TiVInC (space group P63mc) was studied in DFT-PBEsol, where its formation enthalpy equals -0.59 eV atom⁻¹.
Within DFT-r2SCAN, monoclinic Ag₃Au₈ (space group C2/m, monoclinic) is found to have a volume per atom of 17.4 Å^3/atom.
Within DFT-HSE06, rutile PdF2 (space group P42/mnm) is found to have a formation enthalpy of -1.39 eV atom⁻¹. In experiments on PdF2 (P42/mnm), the formation enthalpy is -495 kJ/mol (at 298 K, by solution calorimetry).
Within r2SCAN+rVV10, a (010)-oriented monoclinic MnSn₃O₈ surface (space group P2₁/c, monoclinic) is found to have an E_surf of 1.62 J/m^2.
CeTh3O8 (space group Pmmm) was studied in DFT-r2SCAN, where its bulk modulus B0 equals 197 GPa.
tetragonal FeAu (space group P4/nmm, tetragonal) was studied in DFT-r2SCAN, where its formation enthalpy equals 0.05 eV atom⁻¹.
Within DFT-HSE06, tetragonal Cu₂NiSiTe₄ (space group I4̄2m, tetragonal) (remark: the magnetic order is undecided) is found to have a largest atom-resolved magnetic moment of 1.02 Bohr magnetons, a μ_0M_s of 0.00 T and an energy of the lowest non-ferromagnetic order relative to the ferromagnetic state of -16 meV per magnetic atom.
ScIrO4 (space group P21/c) was studied in DFT-r2SCAN, where its net spin moment equals 0.00 μ_B/atom.
Within DFT-r2SCAN, a (112̄0)-oriented trigonal NiAlSi surface (space group P3m1, trigonal) (non-spin-polarized) is found to have an E_vac − EF of 4.80 eV.
Within DFT-r2SCAN, the (001) surface of V5B6 (space group I41/amd) is found to have an E_surf of 3.89 J/m^2.
rhombohedral Lu₄Co₇Ga (space group R3̄m, rhombohedral) was studied in DFT-r2SCAN, where its largest atom-resolved magnetic moment equals 1.64 Bohr magnetons, its μ_0M_s equals 0.55 T, its abs((N_↑ − N_↓)/(N_↑ + N_↓)) at EF equals 20 % and its energy of the lowest non-ferromagnetic order relative to the ferromagnetic state equals 15 meV per magnetic atom.
monoclinic NaSiBO₄ (space group Cc, monoclinic) was studied in DFT-r2SCAN, where its volumetric mass density equals 2.90 g cm⁻³ and its energy of cohesion equals 6.04 eV atom⁻¹.
rhombohedral SrCaBiTaO₆ (space group R3, rhombohedral) was studied in DFT-HSE06, where its computed band gap equals 4.17 eV.
Within r2SCAN+rVV10, monoclinic Y₃InSe₅ (space group P2/m, monoclinic) is found to have a net spin moment of 0.00 μ_B/atom.
Within RPBE, a (110)-oriented cubic iron monosilicide surface (space group Pm3̄m, cubic) is found to have an adsorption energy of atomic carbon at the GGA-RPBE level of 2.80 eV, an adsorption energy of atomic oxygen at the GGA-RPBE level of -0.18 eV and a difference in energy of adsorption (C minus O) at the GGA-RPBE level of 2.98 eV.
Within r2SCAN+U+rVV10, a (001)-oriented triclinic nickel(II) molybdate surface (space group P1̄, triclinic) (remark: about 1.1 eV more on a face of like energy) is found to have a semilocal ionization energy of 6.70 eV and an EA (semi-local DFT) of 3.92 eV.